Computed values

Al4 S1 Se1 Si2 in I-42m by HLE16 => calculated band gap E_g 1.49 eV
Al2 Rh2 Y1 in I4/mmm, on the lattice of YCo2Al2 by HSE06 => D(E) averaged from about 0.2 eV below to about 0.2 eV above E_F 0.445 states/eV per atom, VRH shear modulus G 28.60 GPa, isotropic Young's modulus in the Voigt–Reuss–Hill (VRH) scheme 82.08 GPa, elastic constant C11 247.4 GPa, elastic constant C12 166.2 GPa, elastic constant C13 206.9 GPa
MgCu2WN4 in I-42m, -3% uniaxial strain along [100] by r2SCAN => D(E) averaged from about 0.2 eV below to about 0.2 eV above E_F 0.610 states/eV per atom, elastic strain energy 2.615 meV atom⁻¹, tension-positive uniaxial stress -2.268 GPa
C22H24S4 in P-1 by SevenNet-l3i5+D3(BJ) (machine-learned potential) => lowest Γ-point phonon frequency excluding acoustic modes (imaginary reported as negative) 15.98 cm-1
Ag2 Au1 K1 S2 in C2/c by MS-B86bl (remark: doubtful: it includes the strain energy of another functional's geometry) => ΔH_f -0.41 eV/atom
Ba1 K1 La1 S3 in Cmcm by B3LYP (remark: doubtful: the cell's symmetry or starting geometry may have kept it from a lower structure) => calculated minimum direct energy gap 3.248 eV
C14H14N4O4 in P-1 by r2SCAN+D3(BJ) => cell volume per atom 9.1 Å^3/atom; vs measured: volume 9.93 Å³/atom (298 K, diffraction)
I3 O9 Y1 in P21/c by PBEsol => density 5.456 g/cm³, avg. NN distance r_NN 1.878 angstrom, unit-cell edge length a 8.636 angstrom, b lattice parameter 5.860 angstrom, cell length c 16.25 angstrom, conventional unit cell angle β 114.7 degrees; vs measured: a = 7.038, b = 8.466, c = 13.317 Å (on the paper's own axes); I3 O9 Y1 (phase not stated): density 5.26 g/cm³ (calculated X-ray density)
Ta2NbRu3 in P4/mmm, at 5 GPa by SCAN => calculated band gap E_g 0.00 eV
Cu5 F8 In1 in C2/m by PET-MAD-S 1.6 (machine-learned potential) (remark: doubtful: it relaxed to a cell whose proportions differ from the given one's by over 8%) => lowest Γ-point phonon frequency excluding acoustic modes (imaginary reported as negative) -28.02 cm-1
Ge1 Pb3 Se4 in Pm, P1 order by LDA (remark: doubtful: it includes the strain energy of another functional's geometry) => energy per atom referenced to the Pm atomic arrangement 0.037 meV atom⁻¹
Ag2 S4 Sn1 Sr1 in I222, -1.6% uniaxial strain along [010] by PBEsol => elastic strain energy 0.587 meV atom⁻¹, tension-positive uniaxial stress -0.470 GPa